DFT results

## ordered Ge0.25Si0.75 (C2/m, #12), -0.75% uniaxial strain along [100]
GGA-PBE results
a-axis lattice constant: 12.90 angstrom
b-axis lattice constant: 3.924 angstrom
c: 6.793 angstrom
crystal density: 3.077 g/cc
average nearest-neighbor distance: 2.380 angstrom
shortest center-to-vertex distance in the Ge coordination polyhedron: 2.408 angstrom

## ordered Ge0.625Si0.375 (P3m1, #156), at 1.5 GPa
GGA-PBE results
a-axis lattice constant: 3.959 angstrom
c: 13.00 angstrom
crystal density: 4.211 g/cc
average nearest-neighbor distance: 2.417 angstrom
shortest center-to-vertex distance in the Ge coordination polyhedron: 2.403 angstrom
d_max from Ge to its first coordination shell: 2.475 angstrom

## ZrTi3Si4 (Pm), +1.5% biaxial strain in the (001) plane
GGA-PBEsol results
a-axis lattice constant: 5.132 angstrom
b-axis lattice constant: 3.716 angstrom
c: 6.513 angstrom
crystal density: 4.642 g/cc
average nearest-neighbor distance: 2.518 angstrom
shortest center-to-vertex distance in the Si coordination polyhedron: 2.424 angstrom

## Ti2Ag (I4/mmm)
LDA results
a-axis lattice constant: 2.852 angstrom
c: 11.81 angstrom
crystal density: 7.038 g/cc
average nearest-neighbor distance: 2.777 angstrom
shortest center-to-vertex distance in the Ti coordination polyhedron: 2.739 angstrom
d_max from Ti to its first coordination shell: 2.858 angstrom
expt.: a = 2.96, c = 11.85 Å (MoSi2 type (C11b), converted to the accepted unit cell)

## barium dititanate (C2, #5), -2.4% biaxial strain in the (100) plane
GGA-PBEsol results
a-axis lattice constant: 17.15 angstrom
b-axis lattice constant: 3.816 angstrom
c: 9.196 angstrom
crystal density: 5.322 g/cc
average nearest-neighbor distance: 1.943 angstrom
shortest center-to-vertex distance in the Ti coordination polyhedron: 1.724 angstrom
expt.: BaTi2O5 (C2): a = 16.909, b = 3.937, c = 9.419 Å (single crystal, on the paper's own axes); unstrained BaTi2O5 (monoclinic, C2): density = 5.2 g/cm³ (single crystal)

## ordered ZnS0.6Se0.4 (Cm, #8)
GGA-PBEsol results
a-axis lattice constant: 12.82 angstrom
b-axis lattice constant: 3.865 angstrom
c: 9.467 angstrom
crystal density: 4.728 g/cc
average nearest-neighbor distance: 2.341 angstrom
angle between the a and c axes of the conventional cell: 119.5 degrees

## Cd2BaP2 (P-3m1, #164), +1% biaxial strain in the (11-20) plane
GGA-PBE results
a-axis lattice constant: 4.478 angstrom
c: 7.677 angstrom
crystal density: 5.323 g/cc
average nearest-neighbor distance: 2.807 angstrom
shortest center-to-vertex distance in the Ba coordination polyhedron: 3.280 angstrom
d_max from Ba to its first coordination shell: 3.300 angstrom
expt.: unstrained Cd2BaP2 (P-3m1): a = 4.402 Å (powder, Guinier X-ray diffraction)

## Mn2Ta Laves phase, -1.6% biaxial strain in the (0001) plane
GGA-PBEsol results
a-axis lattice constant: 4.671 angstrom
c: 7.918 angstrom
crystal density: 12.91 g/cc
average nearest-neighbor distance: 2.450 angstrom
shortest center-to-vertex distance in the Mn coordination polyhedron: 2.265 angstrom
d_max from Mn to its first coordination shell: 2.418 angstrom
expt.: unstrained Mn2Ta (C14, P63/mmc): a = 4.864, c = 7.943 Å